Computed values

- Rb5CuBiSb (R3m): PET-OMat-S+D3(BJ) (machine-learned potential) volume 39.7 Å³ per atom
- Ba3 Sn4 Zn2 (#12): PET-OMAD-S (machine-learned potential) volume 31.5 Å³ per atom
- Sn4S2OSe3Te2 (Pm): r²SCAN+rVV10 volume 25.5 Å³ per atom
- H2 Se1 Sr2 (#12): PBEsol (remark: doubtful: it relaxed to a cell whose proportions differ from the given one's by over 8%) volume 19.5 Å³ per atom
- Ti4Fe3RuAl8 (P-43m): MACE-MPA-0+D3(BJ) (machine-learned potential) volume 13.6 Å³ per atom
- As1 Ga3 In3 P5 (#6): r²SCANh volume 24.4 Å³ per atom
- Fe8 Mn3 Si5 (#221): TM volume 10.5 Å³ per atom
- Pb3 Se1 Te2 (#59): PBEsol volume 31.6 Å³ per atom
- S1 Sn1 (#19): HSE06 volume 26.5 Å³ per atom [observed: S1 Sn1 (Pnma): volume 24.19 Å³/atom (diffraction)]
- Sc2C3N6 (C2/m): PBEsol volume 10.7 Å³ per atom
- Ba2 Ca1 O1 P2 Sr1 (#71): optB88-vdW volume 27.3 Å³ per atom
- C2 N1 Na2 P1 (#25): HSE06 volume 20.3 Å³ per atom
- Co5Ni4Cu2Ag (Cm): EAM (force field) volume 11.8 Å³ per atom
- Ba1 Ca1 Cu2 Si2 (#164): PBEsol volume 21.9 Å³ per atom
- Ge2 Hf1 Ti2 (#127): PBEsol volume 16.5 Å³ per atom
- CrSb3Se6S2 (C2/m): r²SCAN+rVV10 volume 24.7 Å³ per atom
- Ag2 Ga1 Ge1 In1 O6 (#5): r2SCAN volume 13.6 Å³ per atom
- Ga2 P4 Sr3 (#15): HSE06 volume 24.9 Å³ per atom
- Ga2 In1 Ni2 (#164): PBEsol volume 15.0 Å³ per atom
- InAl3N4 (R3m): r2SCAN volume 11.6 Å³ per atom
- Fe1 Ir4 Zn1 (#123): MACE-MPA-0 (machine-learned potential) (remark: not the ground state) volume 14.1 Å³ per atom
- Ba3 Po1 Se2 (#164): PBEsol volume 37.9 Å³ per atom
- Hf2 Mn2 S8 Zr1 (#5): HSE06 volume 21.7 Å³ per atom
- Mg6CuZn (I4/mmm): PBEsol volume 19.3 Å³ per atom
- Au1 Cu3 Pd2 (#123): EAM (force field) volume 13.9 Å³ per atom
- CsRbCu2F6 (I422): PBEsol volume 15.2 Å³ per atom
- F1 N2 Sr2 (#15): PBEsol volume 17.4 Å³ per atom
- BaYBi (I4/mmm): r2SCAN volume 37.9 Å³ per atom
- Ni2 P2 Sc1 (#139): PET-OMat-S (machine-learned potential) volume 13.1 Å³ per atom
- C5 Ta2 Zr3 (#12): MACE-MPA-0 (machine-learned potential) volume 12.2 Å³ per atom
- Ca6 Co1 Mn2 Ni1 O12 (#155): r2SCAN (remark: not the ground state) volume 11.5 Å³ per atom
- Na2 O4 P1 Tl1 (#121): MACE-MPA-0 (machine-learned potential) volume 15.2 Å³ per atom